DFT results

Crystal & Space group & System & Functional & Remark & Result & experiment \\
\hline
Ge2CO6 & C222, orthorhombic & in the Si2CO6 lattice & r²SCAN & - & electron effective mass m* 0.52 m_0 & - \\
NiFe3O6 & R3, rhombohedral & - & PW91 & - & DOS within ~0.2 eV of E_F 0.912 states/eV per atom; spin polarization near the Fermi level -35.03 %; largest on-site spin moment 1.352 Bohr magnetons & - \\
ZnIn2SnO6 & P-6m2, hexagonal & - & r²SCAN & - & cell volume per atom 13 Å³/atom & - \\
wurtzite CdO & P63mc & - & PW91 & - & cell volume per atom 17 Å³/atom & CdO (Fm-3m): volume = 12.94 Å³/atom (diffraction) \\
Cd2Hg2SeTe3 & Pm, monoclinic & - & WC & doubtful: it includes the strain energy of another functional's geometry & ΔH_f -0.3 eV per atom & - \\
InGa2AlO6 & R3 & -0.75% uniaxial strain along [1-100] & LDA & - & theoretical electronic band gap 2.9 eV & - \\
zirconium orthogermanate & Cmmm, orthorhombic & - & LDA & - & cell volume per atom 11 Å³/atom & ZrGeO4 (I41/a): volume = 10.41 Å³/atom (diffraction) \\
NbWS2Se2 & P-6m2, hexagonal & - & PBE+D3(BJ) & - & ρ 7.189 g/cc; average nearest-neighbor distance 2.501 Å; unit-cell edge length a 3.275 Å; unit-cell edge length c 12.41 Å; ⟨d_NN⟩ (Nb site, 6-fold coordination) 2.568 Å & - \\
Sr2MnO3Cl & P4/nmm, tetragonal & ferromagnetic configuration & LDA & - & DOS within ~0.4 eV of E_F 0.187 states/eV per atom; spin polarization near the Fermi level 80.19 %; largest on-site spin moment 3.059 Bohr magnetons & - \\
LaBiAl2O6 & I-42m, tetragonal & - & HSE06@PBE & - & theoretical electronic band gap 3.9 eV & - \\
Mg3ZnO4 & P4/mmm & - & r2SCAN+rVV10 & - & ΔH_f -2.7 eV per atom & - \\
TaAg2 & I4/mmm, tetragonal & under an applied pressure of 9 GPa & r²SCAN & - & DOS within ~0.2 eV of E_F 0.618 states/eV per atom; average Fermi velocity 6.263 10⁵ m/s & - \\